| Crystal | Space group | experiment | Theory | Remark | Result |
|---|---|---|---|---|---|
| calcium metavanadate (CaV2O6) | Cmce, orthorhombic | CaV2O6 (C2/m): bulk modulus = 49.1 GPa (powder, high-pressure synchrotron X-ray diffraction) | HSE06 hybrid DFT | relaxed again to a b axis 7% longer than its try's | HSE06 bulk modulus 67 GPa; shear modulus calculated with the HSE06 hybrid functional 28 GPa; E (HSE06) 73 GPa |
| Co(IO3)4 | P21, monoclinic | - | r²SCAN+U | the magnetic order is undecided | maximum local magnetic moment 0.43 Bohr magnetons; Js 0.05 T; FM stabilisation energy against the most favourable competing order 0.0 meV per magnetic atom |